Calculated properties

When ferroelectric lithium niobate is calculated with HSE06 hybrid DFT, the formation energy is -2.66 eV/atom. As measured, it has a formation enthalpy of -1342 kJ/mol (rhombohedral, powder, 298 K, oxide melt solution calorimetry with thermochemical cycle).

We ran Boltzmann equation in PET-MAD, on a structure that the potential relaxed and DFT didn't on vanadyl phosphate [P-4] (temperature: 300) and found that its share of the lattice thermal conductivity that is tunnelling between modes at 300 K by the Boltzmann equation in a learned potential is 17.73 %, its share of the heat-carrying phonons' scattering that is by four-phonon collisions at 300 K by the Boltzmann equation in a learned potential is 13.8 %, its free path beyond which half of the heat is carried at 300 K by the Boltzmann equation in a learned potential is 10.4 nm, its lattice thermal conductivity along a at 300 K by the Boltzmann equation in a learned potential is 4.56 W/(m K), its lattice thermal conductivity along b at 300 K by the Boltzmann equation in a learned potential is 4.56 W/(m K) and its lattice thermal conductivity along c at 300 K by the Boltzmann equation in a learned potential is 2.35 W/(m K).

We ran r2SCAN meta-GGA on tantalum nitride [P-62m] and found that its root-mean-square Fermi velocity is 7.48 10⁵ m/s, its plasma frequency along a is 3.26 eV, its plasma frequency along b is 3.26 eV and its plasma frequency along c is 3.21 eV.

We ran r2SCAN meta-GGA on HfNiSi [F-43m] (temperature: 300) and found that its lattice thermal conductivity along c at 300 K by the Boltzmann equation in r2SCAN is 29.96 W/(m K).

When the I4 Nb1 O2 Ta1 (1 0 0) surface [P1] is calculated with r2SCAN+rVV10, the surface energy is 0.14 J/m2.

When N3 Sc2 Ti1 [I4/mmm] is calculated with r2SCAN meta-GGA, the volume is 10.7 Å³/atom.

When chromium borate [R-3c] (temperature: 300) is calculated with r2SCAN meta-GGA, the share of the heat-carrying phonons' scattering that is by four-phonon collisions at 300 K by the Boltzmann equation in r2SCAN is 2.0 % and the free path beyond which half of the heat is carried at 300 K by the Boltzmann equation in r2SCAN is 74.6 nm.

We ran r2SCAN meta-GGA on Cu4 Si3 Y1 [P4/mmm] (spin-orbit: if heavy) and found that its resistivity at 300 K of a square wire 8 nm wide in r2SCAN, with any correction for spin-orbit coupling is 21.6 μΩ cm.

We ran HSE06 hybrid DFT on LiBaMgInTe3 [R3m] and found that its computed least direct gap is 1.75 eV and its computed band gap with spin-orbit coupling is 1.62 eV.

We ran r2SCAN meta-GGA on MgPd2PtAl2 [Pmc21] and found that its ratio of the second-greatest to the greatest of the three principal plasma energies is 0.92, its share of sunlight that a flat surface absorbs is 27 %, its transmittance of daylight through a film 10 nm thick is 53 %, its plasmonic quality −ε1/ε2 at 800 nm is 3.34, its reflectance at 800 nm is 89 % and its contrast of the reflectance between polarisations at 800 nm is 6 points.

We ran r2SCAN meta-GGA on Y3RuSe2 [Immm] and found that its volume is 24.1 Å³/atom.

When Ba8 Hf3 O24 Zr5 [R-3m] is calculated with r2SCAN meta-GGA, the static dielectric constant is 46.9.

When Ca6 Li2 O11 Sc4 [R-3m] is calculated with r2SCAN meta-GGA, the contrast of the reflectance between polarisations at 555 nm is 9 points.

We ran r2SCAN meta-GGA on Pd7 Te3 [C2/m] and found that its volume is 17.9 Å³/atom.

When the Be3 Ni1 Ta2 (11-23) surface [R-3m] is calculated with r2SCAN meta-GGA, the work function is 4.30 eV.

We ran Boltzmann equation in the hybrid HSE06 on RbTaN2 [Pna21] (temperature: 300) and found that its mean lattice thermal conductivity at 300 K by the Boltzmann equation in HSE06 is 1.46 W/(m K), its lattice thermal conductivity in its worst direction at 300 K by the Boltzmann equation in HSE06 is 1.27 W/(m K), its ratio of the best direction's lattice thermal conductivity to the worst's at 300 K by the Boltzmann equation in HSE06 is 1.34, its mean width of the phonons, as a share of their frequency, at 300 K by the Boltzmann equation in HSE06 is 6.16 % and its share of the lattice thermal conductivity that is tunnelling between modes at 300 K by the Boltzmann equation in HSE06 is 32.32 %.